Computed values

Sn5C4Ge in Imm2
functional: PET-MAD-S 1.6 (machine-learned potential)
cell volume per atom: 18 Å³ per atom

Hf3ZrTi2N6 in Pm
functional: DFT (PBE)
cell volume per atom: 11 Å³ per atom

AgAlTe2 in I-42d
functional: DFT (PBE)
cell volume per atom: 31 Å³ per atom
expt.: volume 29.31 Å³/atom (diffraction)

ZrSe2 in P-3m1, [1-100] axis strained uniaxially by +2%
functional: DFT-LDA
cell volume per atom: 24 Å³ per atom

PdNiGeSi in Pm, at 9 GPa
functional: WC
cell volume per atom: 13 Å³ per atom

antiferrodistortive SrTiO3, biaxially strained by +1.5% in the (001) plane
functional: rigid-ion Morse (force field)
remark: doubtful
cell volume per atom: 12 Å³ per atom
expt.: unstrained SrTiO3 (I4/mcm): volume 11.84 Å³/atom (diffraction)

Hf3Si3N8 in C2
functional: SevenNet-0 (machine-learned potential)
cell volume per atom: 12 Å³ per atom

RbLi2CuS2 in P-6m2
functional: SevenNet-0 (machine-learned potential)
cell volume per atom: 21 Å³ per atom

AlB3N4 in Pmm2, at 1 GPa
functional: CHGNet 0.3.0+D3(BJ) (machine-learned potential)
cell volume per atom: 10 Å³ per atom

MgLiSn in F-43m
functional: PET-OMAD-S (machine-learned potential)
cell volume per atom: 21 Å³ per atom

Ba3Cd2Sb4 in C2/m
functional: WC
cell volume per atom: 34 Å³ per atom
expt.: volume 34.31 Å³/atom (120 K, diffraction)

AlLuO3 in P3m1
functional: DFT (PBEsol)
cell volume per atom: 11 Å³ per atom

AlN in F-43m
functional: rSCAN
cell volume per atom: 10 Å³ per atom
expt.: AlN (P63mc): volume 10.43 Å³/atom (diffraction)

Ge3Si8C in Cm
functional: GFN1-xTB (tight binding)
cell volume per atom: 21 Å³ per atom

In5P3As2 in Cm
functional: PET-OMat-S (machine-learned potential)
cell volume per atom: 28 Å³ per atom

GaP in R-3m
functional: r2SCAN meta-GGA
cell volume per atom: 20 Å³ per atom
expt.: GaP (F-43m): volume 20.24 Å³/atom (diffraction)

cubic PbTiO3 in Pm-3m, at 6 GPa
functional: DFT (PBE)
cell volume per atom: 12 Å³ per atom
expt.: PbTiO3 (P4mm) at ambient pressure: volume 12.66 Å³/atom (90 K, diffraction)

MgCuPCl in Pmm2
functional: PET-OMAD-S (machine-learned potential)
cell volume per atom: 21 Å³ per atom

Si7C3Ge4 in Imm2
functional: DFT (PBEsol)
cell volume per atom: 16 Å³ per atom

K2AgF4 in Cmmm
functional: DFT (PBE)
cell volume per atom: 20 Å³ per atom
expt.: K2AgF4 (Cmce): volume 17.95 Å³/atom (200 K, diffraction)

Pd4GeSi3 in Pm
functional: DFT (PBE)
cell volume per atom: 16 Å³ per atom

MnOsSn in P63/mmc
functional: DFT (PBEsol)
cell volume per atom: 16 Å³ per atom

WS3 in Pm-3m, biaxially strained by +2.4% in the (111) plane
functional: rev-vdW-DF2
cell volume per atom: 26 Å³ per atom

RhP4 in Immm
functional: PBE+D3(BJ)
cell volume per atom: 15 Å³ per atom